According to r2SCAN, hexagonal Hg1 N1 Ti2 (P63/mmc) has a formation energy of -1.1 eV atom⁻¹. At the HSE06+D3 level, tetragonal magnesium gallium selenide (I-42m) shows a calculated band gap Eg of 2.3 eV. As measured, MgGa2Se4 (defect chalcopyrite-like, tetragonal, I-4) has a band gap of 2.96 eV (powder, 300 K, UV-Vis-NIR diffuse reflectance). At the HSE06+D3 level, monoclinic P2 S5 Se1 Zn2 (C2/m) shows a calculated smallest valence-to-conduction band separation at the same k-point of 3.23 eV, a ρ_calc of 3.68 g/cm³ and a formation energy with respect to competing phases of 5 meV atom⁻¹. According to r2SCAN, Ac2IF5 (P-3m1) has a net magnetization of 0.0 Bohr magnetons per atom. According to HSE06, MgCdP2O7 (P21/c) has an atomic volume of 12 A^3/atom. According to r²SCAN+rVV10, rhombohedral Ce2 H2 N6 Th3 (R-3m) has an atomic volume of 15 A^3/atom. According to r2SCAN, orthorhombic rhodium monogermanide (Pnma) has a net magnetization of 0.0 Bohr magnetons per atom. According to r²SCAN+rVV10, orthorhombic Ga2 Si1 Te1 Zr2 (Cmcm) has a formation energy of -0.7 eV atom⁻¹. According to r2SCAN, hexagonal C2 Nb1 Ta1 (P63/mmc) has a formation energy of -0.7 eV atom⁻¹. At the DFT code (PBEsol) level, SiO2: α-quartz with 1 Al, 1 C and 3 H added, and 2 Si removed, in charge state −1, structure 15093f shows an E − E_initial of 0.17 eV. At the PBE level, CuAl2-type dichromium boride(110) surface (no spin) shows an E_surf of 3.8 J/m^2. At the r²SCAN+rVV10 level, YCoC (P42/mmc) shows a formation energy of -0.4 eV atom⁻¹. At the r2SCAN level, KZr3Se4 (P-6m2) shows a site magnetic moment (max.) of 0.10 μ_B, a volume magnetization μ0M of 0.03 T, an absolute spin polarisation at the Fermi level of 57 % and a FM stabilisation energy against the most favourable competing order of 2 meV per magnetic atom. According to PBE, the oxygen-bridged dimer H-Si(CH2)(NH)-O-Si-OH strained by +2% has a strain and steric energy of 1.81 eV per dimer. At the r²SCAN+rVV10 level, tetragonal copper indium ditelluride(110) surface (I-42d) (against: TiO2) shows an ionization energy calculated with the slab's functional of 4.77 eV and an electron affinity calculated with the slab's functional of 4.31 eV. At the r2SCAN level, orthorhombic Ir1 Mo1 Si1 (Pnma) shows a net magnetization of 0.0 Bohr magnetons per atom. According to r2SCAN, rhombohedral B12 Mg2 Nb3 Y2 (R-3m) has a net magnetization of 0.0 Bohr magnetons per atom. At the r2SCAN level, rhombohedral Ag2 Bi1 O6 Ta1 (R3) shows a formation energy of -1.4 eV atom⁻¹. At the r2SCAN level, LiCu3TiSe4 (P-43m) shows a ρ_calc of 5.01 g/cm³, a formation energy with respect to competing phases of -43 meV atom⁻¹ and an E_coh per atom of 3.94 eV atom⁻¹. According to PBEsol, a 1 µm thick AlGa3P4 layer with a doping concentration of 3 × 10¹⁶ cm⁻³ has a formation enthalpy from the binaries of 3.1 meV atom⁻¹. According to our DFT code (PBEsol), Al2O3: α-Al2O3 with 1 O and 4 H added, in charge state +2, structure 5a8e58 has an E − E_initial of -1.53 eV. According to VASP (PBEsol), ZnO, doped with 10^18.3 cm⁻³ Li, grown at 700 °C with anion share 0 has a Fermi level at 300 K of 0.645 eV, an acceptor transition level relative to the VBM of 0.234 eV, a common logarithm of the compensating charge per cubic centimetre of 18.3, a decimal logarithm of the solubility in atoms per cubic centimetre of 20.19 and a supersaturation (μ − μ_sat) of -0.744 eV. At the r2SCAN level, hexagonal Cu1 La3 S7 Si1 (P63) shows a ρ_calc of 4.48 g/cm³, a formation energy with respect to competing phases of -57 meV atom⁻¹ and an E_coh per atom of 5.32 eV atom⁻¹. According to PBE, trigonal La1 Re4 Zr1 (P-3m1) has a formation energy of -0.1 eV atom⁻¹. At the r2SCAN level, cubic H6 Ru1 Sr2 (Fm-3m) shows an atomic volume of 12 A^3/atom. In the lab, it shows a volume of 12.19 Å³/atom (diffraction). At the VASP (PBEsol with hybrid band edges) level, as-grown Si:B (B concentration 10^17.9 cm⁻³, growth at 750 °C) shows a base-10 logarithm of the hole concentration per cm³ of 17.85, an acceptor transition level relative to the VBM of 0.0274 eV and a supersaturation (μ − μ_sat) of -0.335 eV. According to HSE (33% exact exchange) defect energies in mass action, Li-doped SnO (10^19.6 cm⁻³) grown at 700 °C with an anion share of 1 (remark: in holes, at the solubility limit) has a log₁₀ of the upper limit on doping in cm⁻³ of 19.62. At the r2SCAN level, hexagonal Ni2 Sb2 Te1 (P63mc) shows a formation energy of -0.2 eV atom⁻¹. According to r²SCAN+rVV10, NaLaSiSe4 (P21) has a net magnetization of 0.0 Bohr magnetons per atom. According to r2SCAN, orthorhombic F6 Hg2 Sr1 (Immm) has a ρ_calc of 7.48 g/cm³, a formation energy with respect to competing phases of 7 meV atom⁻¹ and an E_coh per atom of 3.35 eV atom⁻¹. According to r²SCAN+rVV10, tetragonal C1 Hf1 V2 (P4/nmm) has a site magnetic moment (max.) of 0.98 μ_B, a volume magnetization μ0M of 0.00 T, an absolute spin polarisation at the Fermi level of 0.0 % and a FM stabilisation energy against the most favourable competing order of -25 meV per magnetic atom. According to the study of doping limits (r²SCAN+rVV10, against HSE06's band edges), hexagonal Ba1 Li1 Sb1 (P63/mmc) has a p-type doping limit above the VBM of -0.62 eV and an n-type doping limit (E_CBM − EF) of -0.54 eV.